DFT results

crystal & space group & theory & result & measured \\
\hline
Li$_{2}$CoS$_{2}$ & Fdd2 & r²SCAN & calculated band gap 1.3 eV & - \\
Cd$_{2}$MnO$_{4}$ & I4$_{1}$/amd & r2SCAN+U & largest atomic moment 2.64 μB; magnetisation 0.39 T; size of the spin polarisation at Fermi level 100 %; lead of parallel spins over the best other order 26 meV per magnetic atom & - \\
TiCo3B2 & P6/mmm & GGA-PBE & largest atomic moment 0.24 μB; magnetisation 0.00 T; size of the spin polarisation at Fermi level 0.0 %; lead of parallel spins over the best other order -0.5 meV per magnetic atom & - \\
RbSnCl$_{3}$ (rubidium tin trichloride) & Pnma & r2SCAN+rVV10 & density 3.29 g/cm³; energy above competing phases 33 meV/atom; cohesive energy 3.30 eV/atom & - \\
Sr$_{2}$Lu$_{6}$O$_{11}$ & C2/m & r²SCAN & volume 14 Å³/atom & - \\
BaLu$_{2}$ZnO$_{5}$ & Imm2 & r2SCANh & net moment 0.0 μB/atom & - \\
Rb$_{2}$PdS$_{6}$ & Pccm & r2SCAN+rVV10 & density 3.29 g/cm³; cohesive energy 3.32 eV/atom & - \\
TlCu(BF$_{4}$)F$_{2}$ & P2$_{1}$/m & r²SCAN & density 4.97 g/cm³; energy above competing phases 44 meV/atom; cohesive energy 4.39 eV/atom & - \\
Rb$_{4}$ZnBi$_{2}$ & C222$_{1}$ & r2SCAN+rVV10 & volume 44 Å³/atom & - \\
SrEuAs & I4/mmm & r²SCAN & energy of formation -1.1 eV/atom & - \\
UCuSb$_{2}$ & P2$_{1}$/m & r²SCAN & energy of formation -0.5 eV/atom & - \\
Zn2BeF6 & P-31m & r2SCAN+rVV10 & volume 10 Å³/atom & - \\
Mg$_{7}$Fe$_{3}$O$_{10}$ & P$\bar{1}$ & r2SCAN+U & net moment 0.0 μB/atom & - \\
Ba$_{4}$Co$_{3}$O$_{9}$ & Imm2 & r2SCAN+U & volume 14 Å³/atom & - \\
VNiH$_{3}$ & Cmcm & r²SCAN & net moment 0.0 μB/atom & - \\
alpha-BiB3O6 & C2 & r2SCAN+D4 & density 5.09 g/cm³ & density 5.033 g/cm³ (α, single crystal) \\
TlFeCl$_{4}$ & Ama2 & GGA-PBE & volume 34 Å³/atom & - \\
Bi2Th3O8I2 & R-3m & HSE06 & calculated band gap 3.0 eV & - \\
4H-zinc sulphide & - & the RPA on the volume (on PBEsol's orbitals) & volume by the RPA 19.73 Å³ per atom & volume 19.81 Å³/atom (4-layer polytype, diffraction) \\
rocksalt manganese telluride & Fm$\bar{3}$m & r2SCAN linear response & magnon bandwidth by linear response 15 meV; Curie-Weiss temperature by linear response -293 K; magnon speed by linear response 9.6 km/s & MnTe (phase not stated): Curie-Weiss temperature -690 K (hexagonal layer magnetic ion lattice) \\
TlAuSe2 & P4/mbm & HSE06 & calculated band gap 0.0 eV & - \\
TiVN$_{2}$ & R$\bar{3}$m & r²SCAN & density 5.68 g/cm³; cohesive energy 6.35 eV/atom; states at Fermi level 0.118 per eV per atom & - \\
IrTeCl & P3m1 & r2SCAN+D4 & volume 24 Å³/atom & - \\
TaMnGe & Pnma & r²SCAN & volume 15 Å³/atom & - \\
BaAs$_{2}$ & Pc & r²SCAN & energy of formation -1.0 eV/atom & - \\
NbS$_{2}$Br$_{2}$ & P$\bar{1}$ & r2SCAN+rVV10 & energy of formation -1.0 eV/atom & - \\
DyPtIn & P$\bar{6}$2m & GGA-PBE & bulk modulus 101 GPa & - \\
Mg$_{2}$AsN$_{3}$ & Cmc2$_{1}$ & HSE06 & calculated band gap 2.5 eV & - \\
KMgBr$_{3}$ & R3m & r²SCAN & volume 34 Å³/atom & - \\
BaSrCaAs$_{2}$ & P2$_{1}$/m & r²SCAN & net moment 0.0 μB/atom & - \\
double perovskite Ba$_{2}$CuWO$_{6}$ & - & GGA-PBE & net moment 0.1 μB/atom & - \\
LiBa$_{2}$Rh & Fm$\bar{3}$m & r2SCANh & net moment 0.0 μB/atom & - \\